According to DFT-PBEsol, rock-salt lithium chloride (Fm-3m) (remark: without LO-TO splitting) has a highest phonon wavenumber at q = 0 (without LO–TO splitting) of 209 cm^-1. Experiment gives LiCl (Fm-3m) a highest zone-centre phonon of 201 cm⁻¹ (film, far-infrared transmission).
At the WC level, an isolated sheet of HfSnSe<sub>4</sub> shows a work function of 5.92 eV.
According to DFT-PBE, Nb7Ni6 (R-3m) (+1% biaxial strain in the (0001) plane) has a unit cell dimension a of 4.976 Å, a c lattice constant of 26.73 Å, a crystallographic density D<sub>x</sub> of 8.713 g/cc, a ⟨d<sub>NN</sub>⟩ of 2.570 Å, a shortest bond length from Nb to its first coordination sphere of 2.555 Å and a longest Nb–X distance (X = first-shell neighbor) of 3.177 Å.
At the PBE+D3(BJ) level, ordered In<sub>0.75</sub>Ga<sub>0.25</sub>Se<sub>0.75</sub>S<sub>0.25</sub> (P3m1) (+0.75% equibiaxial strain in (0001)) shows a unit cell dimension a of 3.954 Å, a c lattice constant of 16.38 Å, a crystallographic density D<sub>x</sub> of 5.117 g/cc, a ⟨d<sub>NN</sub>⟩ of 2.593 Å, a shortest bond length from Ga to its first coordination sphere of 2.535 Å and a longest Ga–X distance (X = first-shell neighbor) of 2.632 Å.